optB88-vdW predicts that SnGe3Si6 (space group I-4m2, #119) has a cell volume per atom of 23 Å^3/atom.
PET-OMat-S (machine-learned potential) predicts that Sn2GeSi5 (space group Pmm2, #25) has a cell volume per atom of 24 Å^3/atom.
DFT-LDA predicts that TaS (space group P63/mmc, #194) has a cell volume per atom of 15 Å^3/atom.
rSCAN predicts that Hf2TaIn (space group P4/mmm) has a cell volume per atom of 21 Å^3/atom.
HSE gives Cs2SeF2Cl4 (space group I4/mmm, #139) (uniaxially strained by +0.75% along [110]) a cell volume per atom of 31 Å^3/atom.
GGA-PBEsol predicts that LaAgSn (space group F-43m, #216) has a cell volume per atom of 27 Å^3/atom.
r²SCAN predicts that NaLa2TaS4O2 (space group P1, #1) has a cell volume per atom of 21 Å^3/atom.
TM gives TiNb2CN2 (space group Cm) a cell volume per atom of 11 Å^3/atom.
GGA-PBEsol predicts that AlGa3P2AsSb (space group Pmm2, #25) has a cell volume per atom of 23 Å^3/atom.
HSE06+D3 gives InPS4 (space group I222, #23) (remark: doubtful: it relaxed to a cell whose proportions differ from the given one's by over 8%) a cell volume per atom of 27 Å^3/atom. When InPS4 (I-4) is measured, the volume is 23.87 Å³/atom (diffraction).
GGA-PBEsol gives Sr2TiAlO6 (space group Fm-3m, #225) a cell volume per atom of 11 Å^3/atom.
HSE predicts that metacinnabar (HgS) has a cell volume per atom of 26 Å^3/atom. Experiment gives it a volume of 25.05 Å³/atom (diffraction).
GGA-PBEsol gives IrPtCuAl (space group F-43m, #216) a cell volume per atom of 13 Å^3/atom.
GGA-PBEsol predicts that Au2CoSnS4 (space group I-42m, #121) has a cell volume per atom of 21 Å^3/atom.
PET-OMAD-S+D3(BJ) (machine-learned potential) predicts that ZrPt2S2Se4 (space group Cm, #8) has a cell volume per atom of 19 Å^3/atom.
HISS predicts that BaAuZn2Sn (space group I4mm) has a cell volume per atom of 24 Å^3/atom.
GGA-PBEsol predicts that ScGaCu2O4 (space group P-6m2) (2 + 2 superlattice) has a cell volume per atom of 12 Å^3/atom.
PET-OMat-S (machine-learned potential) predicts that NiCu2Sn (space group Amm2, #38) has a cell volume per atom of 14 Å^3/atom. Experiment gives NiCu2Sn (Fm-3m) a volume of 13.26 Å³/atom (diffraction).
r2SCAN+rVV10 predicts that TlTeH (space group P-1, #2) (ε_biax = -0.8% in the (100) plane) has a cell volume per atom of 29 Å^3/atom.
GGA-PBEsol predicts that Zn2OS (space group I-42d, #122) (ε_biax = -1.2% in the (100) plane) has a cell volume per atom of 15 Å^3/atom.
r²SCAN predicts that ZnCdH2O2F2 (space group Pm, #6) has a cell volume per atom of 10 Å^3/atom.
r2SCAN+D3(BJ) gives BiIn2SbTe6 (space group Pm, #6) (ε_biax = -3% in the (001) plane) a cell volume per atom of 32 Å^3/atom.
BEEF-vdW gives Pt2AuHg3 (space group P4/mmm, #123) (under an applied pressure of 3 GPa) a cell volume per atom of 19 Å^3/atom.
r²SCAN gives NiSnF6 (space group R-3, #148) (uniaxially strained by -2% along [0001]) a cell volume per atom of 13 Å^3/atom. In the lab, unstrained NiSnF6 (R-3) shows a volume of 13.18 Å³/atom (diffraction).
mBEEF predicts that TaMo4 (space group I4/mmm, #139) has a cell volume per atom of 16 Å^3/atom.
HSE predicts that Ti3TaIn2 (space group P4/mmm) (at 10 GPa) has a cell volume per atom of 17 Å^3/atom.
vdW-DF-C09 gives Li2YBiTe4 (space group P2/m, #10) a cell volume per atom of 29 Å^3/atom.
SevenNet-l3i5 (machine-learned potential) predicts that Sr2IrBiO6 (space group P-1) (remark: not the ground state) has a cell volume per atom of 15 Å^3/atom.
HSE gives Ag2MnInO4 (space group C2/m, #12) a cell volume per atom of 14 Å^3/atom.
GGA-PBEsol predicts that Y3Pd2Cu (space group P4/mmm, #123) has a cell volume per atom of 21 Å^3/atom.
PET-OMAD-S (machine-learned potential) gives CaPdPtGe2 (space group I-4m2, #119) a cell volume per atom of 18 Å^3/atom.
r2SCAN+D3(BJ) predicts that γ-InSe (space group R3m, #160) has a cell volume per atom of 30 Å^3/atom.